[DFT (PBEsol)] ordered LiSrAs0.75P0.25 in Pm (remark: doubtful): mean electronic relative permittivity = 9.006, long-wavelength refractive index (mean over directions) = 3.001
[DFT (PBEsol)] ordered LiBSe1.5S0.5 in C2: mean electronic relative permittivity = 6.243, long-wavelength refractive index (mean over directions) = 2.499
[DFT (PBEsol)] MgGa2O4 in R3m: mean electronic relative permittivity = 3.912, long-wavelength refractive index (mean over directions) = 1.978, birefringence (extraordinary less ordinary index) = -0.039; vs experiment: MgGa2O4 (spinel, Fd-3m): refractive index 1.88 (single crystal, at 600 nm, ellipsometry)
[LDA+U] Cs2U2O6BrCl in Pm: mean electronic relative permittivity = 3.346, long-wavelength refractive index (mean over directions) = 1.829
[DFT (PBEsol)] Cu3S2Sc3Se4 in Cm (remark: doubtful): mean electronic relative permittivity = 12.34, long-wavelength refractive index (mean over directions) = 3.513
[DFT (PBEsol)] strontium metaniobate (SrNb2O6) in C2/m: mean electronic relative permittivity = 4.173, long-wavelength refractive index (mean over directions) = 2.043
[SG4] MoN2Zn in P63/mmc: mean electronic relative permittivity = 14.31, long-wavelength refractive index (mean over directions) = 3.783
[DFT (PBEsol)] NaLiB12C2 in Pm: mean electronic relative permittivity = 7.280, long-wavelength refractive index (mean over directions) = 2.698
[GAM] barium metatantalate (BaTa2O6) in P-31m: mean electronic relative permittivity = 3.935, long-wavelength refractive index (mean over directions) = 1.984, birefringence (extraordinary less ordinary index) = -0.274
[DFT (PBEsol)] La2Lu3O9Y in P3m1: mean electronic relative permittivity = 4.732, long-wavelength refractive index (mean over directions) = 2.175
[DFT (PBEsol)] PbCd2HgSe4 in I-42m: mean electronic relative permittivity = 8.565, long-wavelength refractive index (mean over directions) = 2.927
[DFT (PBEsol)] ordered Mg0.25Hg0.25Zn0.25Cd0.25S in Cm (remark: doubtful): mean electronic relative permittivity = 6.516, long-wavelength refractive index (mean over directions) = 2.553
[SG4] BeCu2I4 in I-42m: mean electronic relative permittivity = 5.190, long-wavelength refractive index (mean over directions) = 2.278, birefringence (extraordinary less ordinary index) = -0.007
[DFT (PBEsol)] Br3Cl2Cs2In in Cm: mean electronic relative permittivity = 2.919, long-wavelength refractive index (mean over directions) = 1.708
[HLE16] ordered RbNa2As0.5P0.5 in Pmm2 (remark: doubtful): mean electronic relative permittivity = 5.141, long-wavelength refractive index (mean over directions) = 2.267
[DFT-LDA] AcBr2I in Cmcm: mean electronic relative permittivity = 4.662, long-wavelength refractive index (mean over directions) = 2.159
[DFT (PBEsol)] Cl3Rb in R-3m: mean electronic relative permittivity = 2.483, long-wavelength refractive index (mean over directions) = 1.576
[HLE16] BiKSe2 in R3m: mean electronic relative permittivity = 6.939, long-wavelength refractive index (mean over directions) = 2.634, birefringence (extraordinary less ordinary index) = -0.863
[DFT (PBEsol)] lithium iodide (LiI) in P63mc: mean electronic relative permittivity = 3.289, long-wavelength refractive index (mean over directions) = 1.814, birefringence (extraordinary less ordinary index) = 0.013; vs experiment: LiI (Fm-3m): refractive index 1.96 (298 K, Eu-activated); LiI (phase not stated): electronic permittivity 3.8 (square of refractive index)
[DFT (PBEsol)] ZnCd3O8 in R-3: mean electronic relative permittivity = 4.513, long-wavelength refractive index (mean over directions) = 2.124
[DFT (PBEsol)] lithia (Li2O) in Fm-3m: mean electronic relative permittivity = 2.956, long-wavelength refractive index (mean over directions) = 1.719, birefringence (extraordinary less ordinary index) = 0.000; vs experiment: electronic permittivity 2.68 (infrared reflectivity), refractive index 1.64 (at 590 nm)
[r2SCAN meta-GGA] ordered AcOBr0.75Cl0.25 in I4mm: mean electronic relative permittivity = 3.984, long-wavelength refractive index (mean over directions) = 1.996, birefringence (extraordinary less ordinary index) = -0.038
[DFT (PBEsol)] willemite-type zinc orthogermanate: mean electronic relative permittivity = 3.651, long-wavelength refractive index (mean over directions) = 1.911, birefringence (extraordinary less ordinary index) = 0.036; vs experiment: refractive index 1.769 (at 589 nm, middle principal value)
[DFT (PBEsol)] ordered Sc0.5In0.5N in Pmc21: mean electronic relative permittivity = 6.690, long-wavelength refractive index (mean over directions) = 2.587
[DFT-LDA] Al2Ga3InN6 in P31m: mean electronic relative permittivity = 5.595, long-wavelength refractive index (mean over directions) = 2.365, birefringence (extraordinary less ordinary index) = 0.030
[DFT (PBEsol)] CsRb2Au3Sb2 in R-3m (remark: doubtful): mean electronic relative permittivity = 9.200, long-wavelength refractive index (mean over directions) = 3.033
[DFT (PBEsol)] Na2LiRhH6 in Fm-3m: mean electronic relative permittivity = 4.297, long-wavelength refractive index (mean over directions) = 2.073, birefringence (extraordinary less ordinary index) = 0.000
[DFT (PBEsol)] ordered KC2N2I0.5Br0.5 in C2/m: mean electronic relative permittivity = 2.529, long-wavelength refractive index (mean over directions) = 1.590
[DFT (PBEsol)] AgI6Li5 in P31m: mean electronic relative permittivity = 3.569, long-wavelength refractive index (mean over directions) = 1.889, birefringence (extraordinary less ordinary index) = 0.012
[r2SCAN+D3(BJ)] Al3N7Sc4 in R3m: mean electronic relative permittivity = 7.746, long-wavelength refractive index (mean over directions) = 2.783
[r2SCAN+D4] ordered ZnS0.6Se0.4 in C2: mean electronic relative permittivity = 5.820, long-wavelength refractive index (mean over directions) = 2.413
[DFT (PBEsol)] KNa3Ag2SbBi in Pm (remark: doubtful): mean electronic relative permittivity = 12.54, long-wavelength refractive index (mean over directions) = 3.541